Calculated properties

When Sc$_2$In$_3$AlN$_6$ (P3m1) ((0001) plane strained biaxially by +3.6%, remaining dimensions unchanged) is calculated with HSE06, the nearest-neighbor distance averaged over all atoms is 2.285 angstrom, the shortest Al nearest-neighbour distance is 2.203 angstrom and the longest Al–X distance (X = first-shell neighbor) is 2.206 angstrom.
We ran SCAN on Re$_3$Ir (Pm$\bar{3}$m) (biaxially strained by -1% in the (001) plane) and found that its density of states within about 0.2 eV of the Fermi energy is 0.650 states/eV per atom, its Fermi-surface average of v$_F$ is 6.178 10⁵ m/s, its energy relative to the unstrained structure is 5.529 meV/atom and its average in-plane normal stress (+ tensile, − compressive) is -6.529 GPa.
When chalcopyrite AgAlS2 (I-42d) is calculated with LDA, the volume per atom is 20 A^3/atom. Experiment gives it a volume of 20.80 Å³/atom (diffraction).
When Ti$_3$NiS$_6$ (R$\bar{3}$) (+1.5% strain applied along the [1$\bar{1}$00] axis) is calculated with PET-OMAD-S (machine-learned potential), the volume per atom is 16 A^3/atom. In experiments on unstrained Ti3NiS6 (R-3), the volume is 16.95 Å³/atom (diffraction).
When tetragonal tungsten trioxide (P4/nmm) is calculated with PBEsol (remark: doubtful), the directionally averaged hole effective mass (harmonic mean) is 1.650 mₑ.
We ran LDA+U+SOC on LaSc$_2$ZnN (P4/mmm) and found that its density of states within about 0.2 eV of the Fermi energy is 0.867 states/eV per atom.
When URhGa5 (P4/mmm) is calculated with r2SCAN, the density of states within about 0.2 eV of the Fermi energy is 0.471 states/eV per atom.
When In$_2$Ga$_2$BAs$_5$ (Imm2) (ordered, space group Imm2, 20% unlike pairs) is calculated with PBEsol+D3, the computed E$_g$ is 0.0 eV.
We ran HSE06 on AgZnBi (C2/m) (+2.4% biaxial strain in the (010) plane) and found that its computed E$_g$ is 0.0 eV.
We ran LDA on HgMnTe$_2$ (P3m1) (remark: not the ground state) and found that its net spin moment is 1.2 μB per atom.
When Ca$_3$PClBr$_2$ (P4/mmm) is calculated with optB88-vdW, the computed direct band gap is 1.657 eV.
We ran PBEsol on Hg$_3$Zn$_3$S$_4$Se$_2$ (P3m1) (+1.5% strain applied along the [11$\bar{2}$0] axis) and found that its computed E$_g$ is 0.0 eV.
We ran PBEsol on CaAl$_2$P$_2$ (R$\bar{3}$m) (remark: doubtful: the gap is so narrow that the bands may be crossed or inverted) and found that its computed E$_g$ is 0.1 eV.
When CdGa$_3$ (Cmmm) is calculated with r2SCAN (remark: doubtful), the Fermi-surface average of v$_F$ is 12.05 10⁵ m/s.
When Fe$_5$Si (P$\bar{6}$2m) is calculated with r2SCAN (remark: doubtful), the volume per atom is 12 A^3/atom.
When LiMgSc$_8$Cu$_2$Zn$_4$ (P2/m) is calculated with r2SCAN, the D$_{calc}$ is 4.285 g cm⁻³, the nearest-neighbor distance averaged over all atoms is 2.812 angstrom, the unit-cell edge length a is 8.206 angstrom, the b-axis lattice constant is 4.749 angstrom, the unit-cell parameter c is 8.225 angstrom and the lattice parameter β (conventional cell) is 109.5 deg.
When C$_4$H$_{10}$Cl$_2$N$_{10}$Zn (C2/c) (biaxially strained by +3.6% in the (001) plane) is calculated with LDA, the computed direct band gap is 4.208 eV.
When C$_8$H$_8$BrNO$_2$ (P2$_1$) (at 2 gigapascals) is calculated with DD-RSH-CAM, the computed E$_g$ is 4.8 eV.
We ran rev-vdW-DF2 on InPS (C2/m) (remark: without LO-TO splitting) and found that its highest Γ-point phonon frequency is 409 cm⁻¹.
We ran v2-sregTM on Cs$_4$NaLiB$_2$P$_4$ (Cm) (remark: doubtful) and found that its m$_e$* is 0.57 mₑ.
We ran PBEsol on TaZnAl2 (I-4m2) (remark: without LO-TO splitting) and found that its highest Γ-point phonon frequency is 367 cm⁻¹.
We ran SevenNet-l3i5 (machine-learned potential) on V9O17 (P-1) (-0.75% biaxial strain in the (001) plane) and found that its volume per atom is 10 A^3/atom. Experiment gives unstrained V9O17 (P-1) a volume of 9.96 Å³/atom (diffraction).
We ran PBEsol on TiAgGa (P6$_3$/mmc) (biaxially strained by +1% in the (0001) plane) and found that its volume per atom is 16 A^3/atom.
When WMo$_2$Se$_4$Te$_2$ (P3m1) is calculated with HSE06+D3, the computed E$_g$ is 0.9 eV.